| Crystal | Symmetry | System | Functional | Remark | Result | experimental value |
|---|---|---|---|---|---|---|
| Mo3V2Nb | C2/m | - | DFT-r2SCAN | - | density of states within about 0.2 eV of the Fermi energy 0.768 states/eV per atom | - |
| PtCs2Cl2Br2 | Pmm2 | -2% biaxial strain in the (001) plane | HISS | - | lowest Γ-point phonon frequency excluding acoustic modes (imaginary reported as negative) 49.50 cm⁻¹ | - |
| Ga2TaNbO8 | P2 | - | PBEsol+DMFT | - | largest persistent d-electron local moment in the paramagnet 0.050 μ_B; largest equal-time local magnetic moment of any d shell 1.352 μ_B | - |
| Sc2MgO4 | Imma | - | DFT-PBEsol | - | lowest Γ-point phonon frequency excluding acoustic modes (imaginary reported as negative) 160.5 cm⁻¹; mean high-frequency relative permittivity 4.117; mean phonon thermal conductivity κph at a temperature of 300 K 16.77 W m-1 K-1; average lattice thermal conductivity of the isotopically pure crystal at 300 K 16.86 W m-1 K-1; static refractive index n(0) averaged over directions 2.029 | - |
| CdSb2 | I4122 | - | DFT-HSE06 | - | calculated electronic band gap 0.37 eV | - |
| kesterite SnZnAg2Te4 | - | +1.5% biaxial strain in the (001) plane | DFT (LDA) | without LO-TO splitting | ω_max(Γ) 182 cm⁻¹ | - |
| Al2Ga2As3P | Cmm2 | - | PET-OMAD-S (machine-learned potential) | without LO-TO splitting | ω_max(Γ) 396 cm⁻¹ | - |
| Mg2Cd4TeSSe4 | C2/m | - | DFT-HSE06 | - | formation energy per atom -0.81 eV per atom | - |
| As2Se3 | R-3m | +3.6% biaxial strain in the (0001) plane | optPBE-vdW | - | atomic volume 25.1 Å³ per atom | unstrained As2Se3 (P21/c): volume 25.62 Å³/atom (diffraction) |
| BiIn2Se | R-3m | - | rev-vdW-DF2 | - | atomic volume 29.0 Å³ per atom | - |
| BeCd2S2Te | P3m1 | - | DFT-PBEsol | without LO-TO splitting | ω_max(Γ) 486 cm⁻¹ | - |
| PtPd5Fe2 | I4/mmm | - | DFT-r2SCAN | - | magnetic moment per atom 1.13 Bohr magnetons per atom | - |
| ZrNb2C3 | Immm | - | DFT-PBEsol | - | atomic volume 11.5 Å³ per atom | - |
| MoReSSe3 | P3m1 | - | HSE06+D3(BJ) | - | lowest Γ-point phonon frequency excluding acoustic modes (imaginary reported as negative) 36.47 cm⁻¹ | - |
| GaAlP2 | Cm | - | DFT-PBEsol | - | lowest Γ-point phonon frequency excluding acoustic modes (imaginary reported as negative) 80.07 cm⁻¹; mean high-frequency relative permittivity 9.419; static refractive index n(0) averaged over directions 3.069 | - |
| NiCoPt2 | C2/m | - | MS0 | - | magnetic moment per atom 0.82 Bohr magnetons per atom | - |
| ZrLi2Na2O4 | C2/m | - | DFT-r2SCAN | - | calculated electronic band gap 4.05 eV | - |
| Sc2Se | P4/nmm | on the lattice of Sc2S | DFT-r2SCAN | - | density of states within about 0.2 eV of the Fermi energy 0.698 states/eV per atom | - |
| PbSnLi2Br6 | Pm | - | SevenNet-0 (machine-learned potential) | - | atomic volume 35.5 Å³ per atom | - |
| InRh3Mg2 | Cmmm | - | optB88-vdW | - | density of states within about 0.2 eV of the Fermi energy 0.418 states/eV per atom | - |
| BaSr | Fd-3m | - | PET-OMat-S (machine-learned potential) | - | atomic volume 58.3 Å³ per atom | - |
| V4Se3S5 | Cm | - | HSE06+D3(BJ) | - | magnetic moment per atom 0.34 Bohr magnetons per atom | - |
| Pb3ZrSr4O12 | P-1 | +1.6% biaxial strain in the (010) plane, other dimensions held | DFT-PBEsol | - | strain energy 6.465 meV per atom; mean biaxial stress (tension positive) 4.338 GPa | - |
| PdNi2InSb | P3m1 | - | MACE-MPA-0 (machine-learned potential) | - | Hill shear modulus 40.98 GPa; Young's modulus (Voigt–Reuss–Hill average) 109.4 GPa; elastic modulus C11 173.0 GPa; elastic modulus C12 114.2 GPa; elastic modulus C13 61.49 GPa; elastic modulus C33 180.8 GPa | - |